r2SCAN meta-GGA predicts that orthorhombic Cd2 Co1 Hg1 Te4 (Pmm2) has a directionally averaged hole effective mass (harmonic mean) of 0.372 m₀ and a largest local magnetic moment (spin contribution) of 2.370 Bohr magnetons. DFT (PBEsol) predicts that Mg2MoO4 (C2/c) (remark: doubtful) has a directionally averaged hole effective mass (harmonic mean) of 3.829 m₀. DFT (PBEsol) gives cubic Mg1 O6 Sr1 Ta1 Y1 (F-43m) a directionally averaged hole effective mass (harmonic mean) of 1.119 m₀. r2SCAN meta-GGA gives rhombohedral As2 Ca4 Cl1 I1 (R-3m) (R-3m chemical order, 20% hetero-pairs) a directionally averaged hole effective mass (harmonic mean) of 0.708 m₀ and a relative energy taking the R-3m atomic ordering with 40% unlike-species pairs as zero of 182.4 meV atom⁻¹. r2SCAN meta-GGA gives monoclinic SrSO3 (strontium sulfite) (P21/m) a directionally averaged hole effective mass (harmonic mean) of 2.350 m₀. r2SCAN meta-GGA predicts that monoclinic ordered Cs0.4Na0.6Br (C2/m) (at the lattice parameters of Rb2Na3Br5) (remark: doubtful) has a directionally averaged hole effective mass (harmonic mean) of 1.389 m₀. r2SCAN meta-GGA predicts that wurtzite indium(III) phosphide (under +2.25% shear between [0001] and [1-100]) has a directionally averaged hole effective mass (harmonic mean) of 0.201 m₀, an energy relative to the unstrained structure of 1.155 meV atom⁻¹ and a shear stress τ of 0.639 GPa. When InP (P63mc) is measured, the hole mass is 0.81 m_e (nanostructure, along c, magneto-photoluminescence up to 29 T). DFT (PBEsol) predicts that orthorhombic ordered MgTe0.2Se0.8 (Immm) has a directionally averaged hole effective mass (harmonic mean) of 0.420 m₀.